First-principles data

Crystal & Space group & Case & Method & Remark & Result & expt. \\
\hline
beta-Sn3N4 & - & - & PET-MAD-S 1.6 (machine-learned potential) & - & elastic constant C44 31.31 GPa & - \\
MgCu3O4 & P3m1, trigonal & - & SevenNet-0 (machine-learned potential) & - & volume 12 Å³ per atom & - \\
antifluorite Mg2Ge & - & - & WC & - & longitudinal speed of sound in a polycrystal 5.967 km/s; transverse speed of sound in a polycrystal 3.740 km/s; elastic Debye temperature 440.5 K & Debye temperature = 492 K (from elastic constants measured by sound velocities at 80-300 K) \\
Pt4Bi7Sb & R3 & +1.6% biaxial strain in the (0001) plane & PBEsol & - & computed band gap 0.0 eV & - \\
ordered AgGaS0.5Se1.5 & P3m1, trigonal & - & r2SCAN+D4 & - & density of states within about 0.2 eV of the Fermi level 0.223 states/eV per atom & - \\
PbCNi3 & Pm-3m & on the lattice of MgCNi3 & LDA & - & computed band gap 0.0 eV & - \\
ordered CdGe0.5Si0.5O3 & R3, rhombohedral & uniaxial strain ε = +2.4% along [0001] & r²SCAN & without LO-TO splitting & highest zone-center phonon frequency 734 cm⁻¹ & - \\
hcp Zr & - & - & MEAM (force field) & - & volume 23 Å³ per atom & volume = 23.28 Å³/atom (diffraction) \\
PdNiSi2 & Pmn21, orthorhombic & uniaxial strain ε = +1% along [001] & PBEsol & - & volume 13 Å³ per atom & - \\
L12 Fe3Ga & - & -1.5% (001) biaxial strain & PBE & - & density of states within about 0.2 eV of the Fermi level 0.505 states/eV per atom; mean Fermi velocity 2.744 10⁵ m/s; spin polarisation near the Fermi level -14.83 %; largest spin moment on one atom 2.352 μB & unstrained Fe3Ga (Fm-3m): ordered moment = 2.18 μB (for Fe, 298 K, site D) \\
SnSi3CGe3 & Cm, monoclinic & -1.5% (001) biaxial strain & GFN1-xTB (tight binding) & - & volume 20 Å³ per atom & - \\
h-BN & P63/mmc, hexagonal & - & PBE0@PBE & - & computed smallest direct gap 5.589 eV & BN (hexagonal (layered), P63/mmc): smallest direct gap = 6.42 eV (film, 300 K, photocurrent excitation spectroscopy) \\
cubic perovskite SrNbO3 & Pm-3m, cubic & - & PET-MAD-S 1.6 (machine-learned potential) & - & shear modulus (Hill average) 85.51 GPa; Young's modulus (Hill average) 221.4 GPa; elastic constant C11 362.4 GPa; elastic constant C12 88.44 GPa; elastic constant C44 61.77 GPa; Poisson's ratio (Hill average) 0.295 & - \\
HfAg3 & Pm-3m, cubic & with the lattice vectors of HfRh3 & PET-OMat-S (machine-learned potential) & - & shear modulus (Hill average) 36.57 GPa; Young's modulus (Hill average) 105.5 GPa; elastic constant C11 312.7 GPa; elastic constant C12 296.6 GPa; elastic constant C44 87.04 GPa; Poisson's ratio (Hill average) 0.442 & - \\
ZrSnS4 & P3m1, trigonal & - & rev-vdW-DF2 & - & lattice constant a 3.670 Å; lattice constant c 23.55 Å; density 4.089 g/cm³; mean distance to the nearest neighbour 2.579 Å & - \\
In2O2Te & I4/mmm & - & PBE & - & formation energy -0.9 eV per atom & - \\
cubic perovskite PbSnO3 & Pm-3m, cubic & - & PBEsol & - & formation energy -1.4 eV per atom & - \\
AuAg9In2 & Cmmm, orthorhombic & uniaxial strain ε = +1.6% along [100] & PBEsol & - & density of states within about 0.4 eV of the Fermi level 0.294 states/eV per atom; uniaxial stress, positive in tension 1.554 GPa & - \\
Mg14ZrSn & Amm2, orthorhombic & - & PBE & - & density of states within about 0.4 eV of the Fermi level 0.501 states/eV per atom & - \\
CdSiO3 & R32, rhombohedral & - & PBEsol & - & volume 10 Å³ per atom & CdSiO3 (P21/c): volume = 12.62 Å³/atom (293 K, diffraction) \\
ordered Cd0.5Zn0.5S0.5Se0.5 & P3m1, trigonal & - & HSE06@PBE & - & computed band gap 1.4 eV & Cd0.5Zn0.5S0.5Se0.5 (wurtzite, P63mc): band gap = 2.43 eV (film, 300 K, optical transmission) \\
ordered BaZr0.5Ti0.5O3 & P4/mmm, tetragonal & +2% (001) biaxial strain & PW91 & - & mean electron effective mass 0.65 electron masses & - \\
Lu2MnS4 & Fd-3m & +1.5% uniaxial strain along [110] & PBEsol & - & density 5.678 g/cm³; mean distance to the nearest neighbour 2.470 Å; shortest distance from S to its first shell of neighbours 2.396 Å; longest distance from S to its first shell of neighbours 2.656 Å; mean transverse strain -0.505 % & unstrained Lu2MnS4 (spinel, Fd-3m): density = 5.44 g/cm³ \\
PbGe2SnTe5 & P3m1, trigonal & P3m1-ordered, unlike-pair fraction 40% & PBE & - & density of states within about 0.4 eV of the Fermi level 0.510 states/eV per atom & - \\
GdOs3Pb2 & P6/mmm & at 3 GPa & PBEsol & - & lattice constant a 5.609 Å; lattice constant c 4.367 Å; density 15.94 g/cm³; mean distance to the nearest neighbour 2.805 Å; mean distance from the Gd site to its 18 nearest neighbours 3.449 Å & - \\
cinnabar-type HgTe & - & -2% (0001) biaxial strain & r²SCAN & without LO-TO splitting & highest zone-center phonon frequency 175 cm⁻¹ & HgTe (zinc blende, F-43m): highest zone-centre phonon = 116 cm⁻¹ (film, 1.5 K, resonant Raman scattering) \\
HfS & P63mc, hexagonal & - & LDA & - & formation energy -1.3 eV per atom & - \\
BiSbS3 & - & sheet & PBEsol+D3(BJ) & - & hole mass (harmonic mean over directions) 1.049 m_e & - \\
ordered SnS0.5Se0.5 & Cm, monoclinic & - & rev-vdW-DF2 & doubtful & computed band gap 0.8 eV & - \\
cubic ScN & - & - & PBEsol & without LO-TO splitting & highest zone-center phonon frequency 304 cm⁻¹ & ScN (Fm-3m): highest zone-centre phonon = 340.7 cm⁻¹ (film, spectroscopic ellipsometry) \\
Ca2Hg2CS & P-6, hexagonal & - & PBE & - & density 6.782 g/cm³; mean distance to the nearest neighbour 2.791 Å; lattice constant a 7.531 Å; lattice constant c 7.858 Å; mean distance from the S site to its 9 nearest neighbours 3.027 Å & - \\
MgZn2O3 & Imm2, orthorhombic & - & PBEsol & - & volume 12 Å³ per atom & - \\